Co6MoW (#187), at a pressure of 10 GPa by PBE -> density of states within about 0.2 eV of the Fermi level 0.708 states/eV per atom, spin polarisation near the Fermi level -11.21 %, largest spin moment on one atom 0.356 μB
TaVO4 (I41md) by PBE -> magnetic moment 0.3 μB per atom
HfN6Nb5 (#155) by r²SCAN -> formation energy -1.5 eV per atom
Ca5O6Zn (#187), (0001) biaxial strain, ε = -1.5% by PBE -> volume 16 Å³ per atom
Al2HfMgO6 (#123) by PBE (remark: doubtful) -> hole mass (harmonic mean over directions) 0.956 m_e
Ba2NbO6Y (#225) by RPBE -> computed smallest direct gap 2.879 eV; vs measured: band gap = 3.8 eV (powder, diffuse reflectance)
Fe4Ge7Sn (#38), +2% biaxial strain parallel to (100), zero out-of-plane strain by PBEsol -> density of states within about 0.4 eV of the Fermi level 0.549 states/eV per atom, spin polarisation near the Fermi level -24.15 %, largest spin moment on one atom 1.355 μB, energy relative to the unstrained cell 10.79 meV/atom, mean in-plane stress, positive in tension 5.917 GPa
SiC (P3m1) by PBEsol -> volume 10 Å³ per atom; vs measured: SiC (R3m): volume = 10.33 Å³/atom (diffraction)
Al3N8V3 (#174), ε_[1-100] = +0.8%, uniaxial by PBEsol (remark: doubtful) -> density of states within about 0.4 eV of the Fermi level 0.166 states/eV per atom
PtRu4 (#139) by PET-OMat-S (machine-learned potential) -> lowest optical phonon at the zone centre (negative if imaginary) 91.69 cm⁻¹
Hg4S5Zn (#119) by MACE-MPA-0 (machine-learned potential) (remark: without LO-TO splitting) -> highest zone-center phonon 257 cm⁻¹
monoclinic CLi2O3 by PBE+D4 -> computed band gap 5.0 eV; vs measured: optical gap = 7.5 eV (roughly, between 7.1 and 7.6 eV by the onset's assumed shape, at 295 K, by reflection electron energy loss spectroscopy)
CGeSi6 (#146), (0001) biaxial strain, ε = -3% by r²SCAN -> density of states within about 0.2 eV of the Fermi level 0.142 states/eV per atom, mean in-plane stress, positive in tension -6.316 GPa
B3TiW (#63) by optB88-vdW (remark: doubtful: it includes the strain energy of another functional's geometry) -> formation energy -0.5 eV per atom
SnSSe, sheet, +1.2% biaxial strain in its plane by MACE-MPA-0 (machine-learned potential) (remark: without LO-TO splitting) -> highest zone-center phonon 286 cm⁻¹
Br3K2 (#167), at a pressure of 4 GPa by r²SCAN -> volume 29 Å³ per atom